Cs3AlP2 (P21/c): calculated and measured properties

### Volume
| source | value | notes |
|---|---|---|
| r²SCAN+rVV10 | 37.32 Å³/atom | calculated |
| experiment | 37.80 Å³/atom | diffraction |